At the LDA level, fluorine replacing hydrogen (next to 2 Ga, 2 H and 1 Zr) in ZrGaH$_3$ (space group C2/c) (1/18 substitution) (remark: doubtful: it includes the strain energy of another functional's geometry) shows a substitutional energy of -3.02 eV.
According to GGA-PBE, a (11-20)-oriented In$_3$Al$_2$P$_3$As$_2$ surface (space group R3m) (4.1 Å thick layer) has a mean nearest-neighbour (NN) spacing of 2.442 Å, a z$_{max}$ − z$_{min}$ of the slab's atomic positions of 2.970 Å and a minimum distance between any two atoms of 2.307 Å.
According to GGA-PBEsol, a (001)-oriented hafnium titanate surface (space group C2/m) (12.9 Å thick layer) has a surface energy γ of 0.61 J/m².
According to GGA-PBE, MnCuInAl (space group P4mm) has a lowest ω$_{opt}$(Γ) (< 0 if imaginary) of 99.11 1/cm.
At the GGA-PBE level, a neutral arsenic-on-selenium antisite defect in GeAlAsSe (space group P4/mmm) (supercell size: 32 atoms) shows an average displacement of first-nearest-neighbor atoms away from the defect site of -0.065 Å and a max. displacement of host atoms of 0.073 Å.
According to GGA-PBEsol, 3R-LaCuO$_2$ has a calculated bandgap energy of 2.41 eV.
At the GGA-PBE level, a neutral vacancy on the nitrogen sublattice (site 1 of 8) in Ge$_3$Si$_3$N$_8$ (space group Pm) (supercell size: 28 atoms) (remark: doubtful: the moment doesn't fit the electron count, so bands are partly filled on this k-mesh) shows a total spin magnetic moment of the cell of 0.875 Bohr magnetons and a maximum spin magnetic moment on a single atom of 0.137 Bohr magnetons.
In experiments on the (001) surface of Ta (Im-3m), the work function is 4.15 eV (single crystal, (001) face). At the r²SCAN level, the (001) surface of Ta (space group Im-3m) (8.2 Å film) shows an electron work function of 3.78 eV.
According to GGA-PBE, nitrogen replacing oxygen (5-fold site) in sodium orthoantimonate (space group P2/c) (with 12.5% nitrogen) has a calculated E$_{gap}$ (HOMO-LUMO) of 0.575 eV.
Experimentally, CoPd (alloy, Fm-3m) has a saturation moment per atom of 1.165 μB (magnetic induction). According to PBE+rVV10L, CoPd (space group P-3m1) has a net magnetization of 1.04 μB/atom.
At the r²SCAN level, a neutral vacancy on the indium sublattice (next to 4 P) in In$_3$P$_2$As (space group P3m1) (supercell size: 24 atoms) shows a calculated width of the largest electronic gap close to E$_F$ of 0.706 eV and a calculated E$_{gap}$ (HOMO-LUMO) of 0.000 eV.
According to HSE06@PBE, a (100)-oriented SiGeO$_4$ surface (space group P-42$_1$m) (6.5 Å thick layer) has an electron affinity of 5.18 eV.
At the GGA-PBE level, a neutral Se-on-Mo antisite in TaMoSe4 (space group P-6m2) (24-atom cell, from the pure elements) (remark: doubtful: it includes the strain energy of another functional's geometry) shows a formation energy of 4.77 eV.
According to GGA-PBEsol, MgCd$_2$O$_3$ (space group P3m1) has a calculated direct band gap of 0.218 eV.
According to PBE+D3(BJ), Al4B4N4SbAs3 (space group P-6m2) (remark: doubtful: the cell and its end members may not have kept one structure) has an AlBNAs–AlBNSb mixing energy (P-6m2 endmembers as reference) of 0.403 meV atom⁻¹.
According to GGA-PBE, a (10-10)-oriented Hf$_2$CrN$_3$ surface (space group P-3m1) (8.2 Å thick layer) has an electron work function of 3.78 eV.